First-principles data

compound; symmetry; observed; theory; result
CaBi2; Cmcm; volume = 30.82 Å³/atom (diffraction); r2SCAN+rVV10; volume per atom 31 Å³ per atom
AgCuAl2Te4; I-4; -; ensemble Monte Carlo (on r2SCAN's valleys corrected by HSE06); "drop in electron drift velocity from its peak to its value at twice the peak field 18 %; electron v_d,max 1.23 10⁷ cm/s; applied field needed to bring electrons to 90% of their highest drift velocity 9.7 kV/cm; Monte Carlo electron mobility along the field 1700 cm²/Vs; average electron energy at 100 kV/cm 0.390 eV; mean electron velocity over the first 50 nm of travel (E = 100 kV/cm) 1.71 10⁷ cm/s"